Formula; Symmetry; System; Theory; Remark; Result; observed
Zn10SSe8Te; Cm, monoclinic; -; Stillinger-Weber (force field); -; bulk modulus B 71 GPa; -
seifertite (SiO2); -; -; DFT (PBEsol); -; "vt (polycrystal) 7.149 km s⁻¹; Debye temperature derived from elastic moduli 1191 K"; "SiO2 (amorphous, vitreous silica): transverse speed of sound = 3750 m/s (ultrasonics); SiO2 (α, P3121): Debye temperature = 572 K (calorimetric, from low-temperature specific heat)"
Fe2Si; P63/mmc, hexagonal; P = 6 GPa; optB88-vdW; -; "average DOS within approximately ±0.2 eV of the Fermi level 1.104 states/eV per atom; spin polarization near the Fermi level -33.19 %; maximum spin magnetic moment on a single atom 1.946 Bohr magnetons"; -
SnGe; Imm2; +2% uniaxial strain along [010], other dimensions held; r2SCAN meta-GGA; -; "mean nearest-neighbor separation 2.632 Å; shortest bond length from Ge to its first coordination sphere 2.556 Å; largest Ge–ligand distance in the first coordination shell 2.681 Å"; -
Ca6O4SeS; P-3m1, trigonal; -; DFT (PBEsol); -; formation energy -2.61 eV/atom; -
α-NaH2N; Fddd, orthorhombic; +3% strain applied along the [001] axis; HSE06@PBE; -; calculated Eg^dir 3.314 eV; -
Ti4CN3; Cmmm, orthorhombic; +1% biaxial strain parallel to (001); LDA (VWN); -; calculated Eg 0.00 eV; -
8H-SiC; P63mc, hexagonal; +0.8% strain applied along the [1-100] axis; Tersoff (force field); -; volume per atom 10.1 Å3/atom; unstrained SiC (8-layer polytype, P63mc): volume = 10.34 Å³/atom (diffraction)
marcasite FeS2; -; +1.5% biaxial strain parallel to (001); r2SCAN meta-GGA; -; "orientationally averaged effective hole mass (harmonic average) 0.855 m₀; strain energy 6.219 meV per atom; average in-plane stress (tensile positive) 5.108 GPa"; -
Mg2CdZnO4; R3m, rhombohedral; -; SevenNet-l3i5 (machine-learned potential); without LO-TO splitting; highest phonon wavenumber at q = 0 (without LO–TO splitting) 572 1/cm; -
HfTi3O8; C2/m, monoclinic; +3% biaxial strain parallel to (100); DFT (PBEsol); -; "largest Ti–ligand distance in the first coordination shell 2.011 Å; out-of-plane strain ε⊥ for the (100) orientation -3.683 %"; -
InGa2N3; Imm2, orthorhombic; -; PET-OMat-S (machine-learned potential); -; Debye temperature derived from elastic moduli 516.7 K; -
Al2Ni3P; R-3m, rhombohedral; -; PET-OMat-S (machine-learned potential); -; volume per atom 12.1 Å3/atom; -
příbramite (CuSbSe2); Pnma; -; PET-OMAD-S+D3(BJ) (machine-learned potential); -; formation energy -0.15 eV/atom; formation enthalpy = -98.5 kJ/mol (298 K, EMF)
wurtzite MgO; P63mc; +3.6% shear strain between [1-100] and [0001]; r²SCAN+D4; -; "lowest zone-centre optic mode frequency (negative when imaginary) 198.0 1/cm; mean high-frequency relative permittivity 2.819; long-wavelength index of refraction (isotropic average) 1.679"; "unstrained MgO (Fm-3m): refractive index = 1.74 (at 589 nm); unstrained MgO (rocksalt, Fm-3m): electronic permittivity = 2.94"
NiFe; Pm-3m, cubic; P = 2.5 GPa; LAK; -; volume per atom 11.9 Å3/atom; NiFe (P4/mmm) at ambient pressure: volume = 11.49 Å³/atom (diffraction)
TiTa2NbAl12; Pmmm, orthorhombic; +6.75% shear deformation between [010] and [001]; DFT-LDA; -; average DOS within approximately ±0.4 eV of the Fermi level 0.256 states/eV per atom; -
ZnSnO3; R-3, rhombohedral; constrained to the ZnGeO3 lattice; PET-MAD-S 1.6 (machine-learned potential); -; bulk modulus B 318 GPa; -
AlNi; R-3m, rhombohedral; +3% biaxial strain parallel to (0001); DFT (PBEsol); -; "average DOS within approximately ±0.2 eV of the Fermi level 0.379 states/eV per atom; Fermi-surface average of vF 6.686 10⁵ m/s; strain energy 17.81 meV per atom; average in-plane stress (tensile positive) 7.527 GPa"; -
Y2TaNbO8; C222, orthorhombic; -1.2% strain applied along the [001] axis; DFT (PBE); -; calculated Eg^dir 2.163 eV; -
Cu2TlSe2; I4/mmm, tetragonal; -; revTPSS; -; calculated Eg 0.00 eV; -
TeI2; P42/mnm; -; r²SCAN+D3(BJ); -; effective mass of electrons 0.56 m₀; -
ZrSiC2; Cm, monoclinic; P = 1.5 GPa; DFT (PBE); doubtful; effective mass of electrons 1.75 m₀; -
GeC5; P3m1, trigonal; +2.4% (0001) biaxial strain, out-of-plane dimension fixed; DFT (PBEsol); -; "mean nearest-neighbor separation 1.603 Å; shortest bond length from C to its first coordination sphere 1.509 Å; largest C–ligand distance in the first coordination shell 1.718 Å"; -
rutile WO2; P42/mnm; -2.4% biaxial strain in the (001) plane; DFT-LDA; -; volume per atom 10.5 Å3/atom; unstrained WO2 (P21/c): volume = 11.09 Å³/atom (diffraction)
Cd2SeTe; R3m, rhombohedral; -; DFT (PBE); without LO-TO splitting; highest phonon wavenumber at q = 0 (without LO–TO splitting) 165 1/cm; -
Sc2GaAlS5O; Cm, monoclinic; -; DFT (PBEsol); -; Debye temperature derived from elastic moduli 421.4 K; -
TaNbO5; Pm, monoclinic; -1% strain applied along the [001] axis; DFT-LDA; -; "orientationally averaged effective hole mass (harmonic average) 1.912 m₀; strain energy 0.389 meV per atom; σ (uniaxial, tension positive) -0.463 GPa"; -
KAgSiF6; F-43m, cubic; -; PBE+D3(BJ); -; volume per atom 16.0 Å3/atom; -
Y2ScAlN4; P2/m; -; r2SCAN meta-GGA; -; "unit-cell parameter a 5.656 Å; unit-cell parameter b 3.259 Å; cell length c 5.690 Å; ρ 5.159 g cm⁻³; mean nearest-neighbor separation 2.261 Å; β (conventional cell) 110.2 degrees"; -
InBNAs; R3m, rhombohedral; -; MACE-MPA-0 (machine-learned potential); -; lowest zone-centre optic mode frequency (negative when imaginary) 80.07 1/cm; -
Sn4S5Te2Se; -; sheet, strained +1% along both in-plane axes; DFT (PBE); -; work function 5.21 eV; -